Calculated properties

| crystal | symmetry | system | measured | theory | remark | result |
|---|---|---|---|---|---|---|
| palladium selenide (PdSe₂) | #205 | +0.75% biaxial strain in the (001) plane | unstrained PdSe2 (Pbca): volume = 21.20 Å³/atom (diffraction) | DFT-PBEsol | - | volume per atom 19.5 Å³ per atom |
| magnesium beryllium zinc oxide (MgBeZn₂O₄) | #121 | - | - | DFT-HSE06 | - | volume per atom 10.4 Å³ per atom |
| SnGe₂N₄ | #74 | +0.5% biaxial strain in the (010) plane | - | DFT-PBEsol | - | volume per atom 11.1 Å³ per atom |
| Na₂MgSiTe₄ | #82 | - | - | DFT-PBEsol | doubtful: the cell is unstable against strain in DFT | C11 42.75 GPa; C12 17.94 GPa; C13 18.68 GPa; C33 14.11 GPa; C44 8.16 GPa |
| La7In | Fm-3m | +3% uniaxial strain along [110] | - | DFT-HSE06 | - | electronic DOS in a window of about ±0.2 eV centered on the Fermi energy 1.131 states/eV per atom; strain energy 2.152 meV atom⁻¹; uniaxial stress (+ tensile, − compressive) 0.743 GPa |
| KNaLiAlH₆ | #216 | - | - | DFT-HSE06 | - | calculated E_gap 3.58 eV |
| YFe₂GeSi | #107 | +1.5% biaxial strain in the (001) plane | - | DFT-HSE06 | doubtful: it relaxed to a cell whose proportions differ from the given one's by over 8%; without LO-TO splitting | maximum zone-center phonon frequency (no LO-TO splitting) 371 cm^-1 |
| Co2MnNiB2 | Fmm2 | - | - | DFT-PBEsol | - | calculated E_gap 0.00 eV |
| MnCo intermetallic | #51 | -0.5% biaxial strain in the (001) plane | - | optB88-vdW | - | electronic DOS in a window of about ±0.2 eV centered on the Fermi energy 1.000 states/eV per atom; avg. Fermi velocity vF 2.791 10⁵ m/s; strain energy 0.981 meV atom⁻¹; average in-plane stress (tensile positive) -3.031 GPa |
| Ga₂Al₄AsSb₅ | #156 | - | - | DFT-PBEsol | - | lowest optical phonon frequency at Γ (imaginary shown as negative) 29.91 cm^-1 |
| lanthanum cobalt nickel boride (LaCoNiB₂) | #119 | - | - | SevenNet-0 (machine-learned potential) | - | volume per atom 13.3 Å³ per atom |
| In₄TeSe₂S | #6 | - | - | HSE06+D3(BJ) | - | bulk modulus B0 31 GPa |
| Pt₈Ga intermetallic | #139 | - | - | PET-OMat-S (machine-learned potential) | - | volume per atom 15.5 Å³ per atom |
| cesium rubidium zinc sulfide (CsRbZnS) | #216 | - | - | DFT-PBEsol | - | formation energy per atom -0.46 eV per atom |
| RbPtO6Cl | P312 | +1% uniaxial strain along [0001], other dimensions held | - | r2SCAN+rVV10 | - | calculated minimum direct band gap 2.304 eV |
| CsNO₂ | #8 | - | - | PBEsol+D3(BJ) | without LO-TO splitting | maximum zone-center phonon frequency (no LO-TO splitting) 1298 cm^-1 |
| MgCu2SiS4 | I-42m | - | - | PET-OMat-S (machine-learned potential) | without LO-TO splitting | maximum zone-center phonon frequency (no LO-TO splitting) 486 cm^-1 |
| rubidium niobium telluride (RbNbTe₂) | #187 | - | - | WC+SOC | - | calculated E_gap 0.50 eV |
| Ni₄TeS₃ | #6 | -0.75% uniaxial strain along [100] | - | DFT (LDA) | - | calculated E_gap 0.00 eV |
| Sn₄Ge₇C | #156 | - | - | DFT (LDA) | doubtful: it includes the strain energy of another functional's geometry | formation energy per atom 0.38 eV per atom |
| Ag₂CdSiSe₂S₂ | #7 | - | - | DFT-PBEsol | - | bulk modulus B0 61 GPa |
| strontium lead tin telluride (SrPb₂SnTe₄) | #10 | - | - | DFT-r2SCAN | - | formation energy per atom -0.81 eV per atom |
| mercury zinc telluride (HgZn₄Te₅) | #119 | +2.4% shear strain between [100] and [001] | - | DFT-HSE06 | - | calculated E_gap 1.51 eV |
| BaPdZn₂Ga intermetallic | #44 | at 2 GPa | - | DFT-r2SCAN | - | a-axis lattice constant 4.485 angstrom; unit-cell edge length b 4.488 angstrom; c-axis lattice parameter 10.41 angstrom; theoretical density 7.038 g/cm³; avg. NN distance rNN 2.720 angstrom |